Simulation summary

Q: What does GGA-PBEsol give for tetragonal BaTiO3 (P4mm) (+0.5% uniaxial strain along [001]) (remark: without LO-TO splitting)?
A: The highest phonon wavenumber at q = 0 (without LO–TO splitting) is 529 cm^-1.
When unstrained BaTiO3 (P4mm) is measured, the highest zone-centre phonon is 515 cm⁻¹ (single crystal, Raman).

Task: estimate the GGA-PBEsol result for monoclinic zirconium oxide (No. 14) (+2% biaxial strain in the (001) plane, other dimensions held).
Answer: elastic strain energy 14.09 meV per atom and mean in-plane stress σ∥ (positive = tensile) 9.402 GPa

Q: What does PBEsol0 give for Y2ScAlO6 (P-6m2) (at 3 GPa)?
A: The calculated minimum direct energy gap is 5.588 eV.

Task: estimate the GGA-PBEsol result for NbTa₂P₃ (No. 174).
Answer: electronic density of states near the Fermi level (within about 0.2 eV) 0.396 states/eV per atom

Task: estimate the GGA-PBE result for Cu3Co (Fm-3m) (remark: not the ground state).
Answer: crystal density 8.778 g/cm^3, nearest-neighbor distance averaged over all atoms 2.484 Å, unit-cell parameter a 5.737 Å and mean bond length between the Co site and its 8 nearest neighbours 2.484 Å

Q: What does PW91 give for a 2D slab of ZrSeTe (on the lattice of MoSeTe) (remark: doubtful)?
A: The electron work function is 4.45 eV.

Task: estimate the HSE06@PBE result for SnHfSrBaO₆ (No. 216) (+1.5% uniaxial strain along [110], other dimensions held).
Answer: calculated Eg 5.72 eV

Q: What does GGA-PBEsol give for IrNi₃ (No. 25)?
A: The ΔEf is 0.05 eV/atom.

Q: What does LDA give for Nb₃Ta₂N₅ (No. 187) (-0.8% biaxial strain in the (0001) plane)?
A: The electronic density of states near the Fermi level (within about 0.2 eV) is 0.082 states/eV per atom.

Q: What does GGA-PBE give for ZrHf₂CN₂ (No. 139) (-2.4% biaxial strain in the (001) plane, other dimensions held)?
A: The electronic density of states near the Fermi level (within about 0.2 eV) is 0.230 states/eV per atom, the elastic strain energy is 31.70 meV per atom and the mean in-plane stress σ∥ (positive = tensile) is -18.24 GPa.

Task: estimate the GGA-PBE result for Hf3ZrC4 (P4/mmm).
Answer: volume 12.7 Å^3/atom

Q: What does MACE-MPA-0+D3(BJ) (machine-learned potential) give for tetragonal AuCsCl₃ perovskite (No. 139) (+2.4% uniaxial strain along [001], other dimensions held)?
A: The elastic strain energy is 2.043 meV per atom and the longitudinal stress in uniaxial tension (+) or compression (−) is 0.855 GPa.

Task: estimate the GGA-PBE result for HgMn₈Ta₃ (No. 8).
Answer: net spin moment 0.00 Bohr magnetons per atom

Task: estimate the LDA (VWN) result for KCsBr₂ (No. 164).
Answer: CBM effective mass 0.36 mₑ

Q: What does r²SCAN give for hexagonal YFO (No. 194) (+4.5% biaxial strain in the (0001) plane) (remark: not the ground state)?
A: The calculated Eg is 0.19 eV.
In experiments on YFeO3 (Pnma), the band gap is 2.6 eV (n-type electrode).

Q: What does GGA-PBEsol give for marcasite-type iron diselenide?
A: The modulus of rigidity (Hill average) is 102.9 GPa, the Young's modulus E in the Hill approximation is 247.7 GPa, the Poisson's ratio (Voigt–Reuss–Hill average) is 0.203, the aggregate compressional wave velocity VP is 6.097 km s⁻¹ and the vt (polycrystal) is 3.720 km s⁻¹.

Q: What does r2SCAN+D3(BJ) give for PtHfS₄ (No. 10) (+1.5% biaxial strain in the (100) plane, other dimensions held)?
A: The calculated minimum direct energy gap is 1.255 eV.

Task: estimate the GGA-PBE result for TiN (Fm-3m) (on the lattice of HfN).
Answer: electronic density of states near the Fermi level (within about 0.2 eV) 0.572 states/eV per atom, Fermi-surface average of vF 5.575 10⁵ m/s, modulus of rigidity (Hill average) 95.16 GPa, Young's modulus E in the Hill approximation 219.9 GPa, C11 188.2 GPa and C12 65.55 GPa
Experimentally, unstrained TiN (cubic, Fm-3m) has a shear modulus of 192 GPa and a Young's modulus of 370 GPa.

Task: estimate the GGA-PBEsol result for NbAgS₃ (No. 161) (+1.2% uniaxial strain along [1-100]).
Answer: elastic strain energy 0.388 meV per atom and longitudinal stress in uniaxial tension (+) or compression (−) 0.686 GPa

Q: What does rev-vdW-DF2 give for ReWS₂Se₂ (No. 187) (+1.6% biaxial strain in the (11-20) plane)?
A: The electronic density of states near the Fermi level (within about 0.2 eV) is 0.387 states/eV per atom.

Task: estimate the GGA-PBE result for NiMoWTa (No. 216).
Answer: ΔEf 0.07 eV/atom

Task: estimate the GGA-PBEsol result for SrEuMg4Sb4 (P2/m) (remark: without LO-TO splitting).
Answer: highest phonon wavenumber at q = 0 (without LO–TO splitting) 259 cm^-1

Task: estimate the GGA-PBEsol result for Ge₃Si₃N₈ (No. 146).
Answer: volume 10.4 Å^3/atom

Task: estimate the GGA-PBEsol result for ZnCdO₂ (No. 115).
Answer: volume 13.9 Å^3/atom